Simulation summary

InMoIr2 (space group P4/mmm, tetragonal) | r2SCAN | V/N 15.8 Å^3/atom
Co3Pt2 (space group P-3m1, trigonal) | PBEsol (remark: doubtful) | E_MAE (easy axis > 0) 0.153 meV atom⁻¹ | magnetocrystalline anisotropy constant K (K > 0 for an easy axis) 1.944 MJ/m³
TiMo2SiN2 (space group P4mm, tetragonal), in the CrMo2SiN2 lattice | LAK | computed band-gap energy 0.00 eV
HfCuGe (space group P63/mmc, hexagonal) | r²SCAN-L | V/N 15.9 Å^3/atom
TaCr3Al2C2 (space group P3m1, trigonal) | HSE06 | density of states N(E) averaged over approximately EF ± 0.2 eV 0.311 states/eV per atom | Hill-averaged shear modulus GH 149.5 GPa | polycrystalline Young's modulus (Hill) 362.3 GPa | C11 401.4 GPa | C12 99.85 GPa | C13 131.6 GPa
Sb (space group Im-3m, cubic), at 2 GPa | HSEsol | V/N 24.8 Å^3/atom [experimental value: Sb (R-3m) at ambient pressure: volume 30.21 Å³/atom (299 K, diffraction)]
PdPt3Si4 (space group P-1, triclinic) | HISS (remark: doubtful: it includes the strain energy of another functional's geometry) | relative energy vs. Pm ordering -4.508 meV atom⁻¹
Pd2Ni3In2 (space group C2/m, monoclinic) | MACE-MPA-0 (machine-learned potential) | Hill-averaged shear modulus GH 36.34 GPa | polycrystalline Young's modulus (Hill) 99.75 GPa | ν (Hill average) 0.372 | longitudinal sound velocity vl (polycrystalline) 4.250 km/s | vt (polycrystal) 1.916 km/s | θD from elastic constants 261.9 K